orthorhombic Ca₂RhNiZn [Imm2] was studied in DFT-r2SCAN, where its V/N equals 19.4 Å³ per atom.
rhombohedral Zn₅S₄Te [R3m] (at p = 1.5 GPa) was studied in SevenNet-0+D3(BJ) (machine-learned potential), where its V/N equals 20.7 Å³ per atom.
Within PET-OMat-S (machine-learned potential), cubic IrPtGe [F-43m] is found to have a V/N of 16.4 Å³ per atom.
tetragonal InHfSb [P4/nmm] was studied in DFT-r2SCAN, where its V/N equals 24.1 Å³ per atom.
monoclinic GeSSe [Cc] was studied in DFT-HSE06, where its V/N equals 26.7 Å³ per atom.
CsRbHgTe [F-43m] was studied in WC, where its V/N equals 40.3 Å³ per atom.
Within DFT-r2SCAN, LaCaNiCu [Amm2] is found to have a V/N of 23.2 Å³ per atom.
Within DFT-r2SCAN, rhombohedral KAlSbH [R3m] ((0001)-plane biaxial strain: -2%) is found to have a V/N of 25.3 Å³ per atom.
Within PET-OMAD-S (machine-learned potential), monoclinic MgZr₂ [C2/m] is found to have a V/N of 22.4 Å³ per atom.
Within DFT-r2SCAN, YScAl2N4 [C2/m] is found to have a V/N of 10.7 Å³ per atom.
orthorhombic Zn₅S₂Se₃ [Imm2] was studied in DFT-r2SCAN, where its V/N equals 21.4 Å³ per atom.
hexagonal LiBaP [P6₃/mmc] was studied in DFT-r2SCAN, where its V/N equals 25.6 Å³ per atom.
Measurements on RhSn (P213) find a volume of 16.90 Å³/atom (diffraction). Within DFT-HSE06, cubic RhSn [P2₁3] is found to have a V/N of 16.9 Å³ per atom.
rhombohedral KNaPb₂Br₆ [R3] (uniaxial [1-100] strain of +2.4%) was studied in BEEF-vdW, where its V/N equals 38.1 Å³ per atom.
Within r²SCAN+rVV10, NiCuIn [Imma] is found to have a V/N of 16.2 Å³ per atom.
NaMgRhH6 [F-43m] was studied in MACE-MPA-0 (machine-learned potential), where its V/N equals 8.9 Å³ per atom.
cubic TiIrCoIn [F-43m] was studied in DFT-HSE06, where its V/N equals 15.2 Å³ per atom.
In experiments on HfSiO4 (I41/amd), the volume is 10.73 Å³/atom (diffraction). tetragonal HfSiO₄ [I4₁/amd] was studied in DFT-HSE06, where its V/N equals 10.8 Å³ per atom.
Experimentally, unstrained NbSiAs (P4/nmm) has a volume of 16.04 Å³/atom (diffraction). NbSiAs [P4/nmm] (-3% biaxial strain in the (110) plane) was studied in DFT-r2SCAN, where its V/N equals 15.4 Å³ per atom.
Sn2GeSeS2 [Cm] was studied in DFT-PBEsol, where its V/N equals 23.2 Å³ per atom.
Within LAK, NiAs-type MgSe [P63/mmc] (+2% biaxial strain in the (0001) plane) is found to have a V/N of 21.5 Å³ per atom.
monoclinic KHClI [Pm] (at p = 8 GPa) was studied in DFT-PBEsol, where its V/N equals 21.7 Å³ per atom.
Within HISS, orthorhombic VO₂F [Imma] is found to have a V/N of 12.0 Å³ per atom.
Experiment gives unstrained SnO2 (P42/mnm) a volume of 11.91 Å³/atom (diffraction). rutile SnO₂ ((100)-plane biaxial strain: +1.5%) was studied in PBEsol+D3(BJ)-ATM+SOC, where its V/N equals 12.1 Å³ per atom.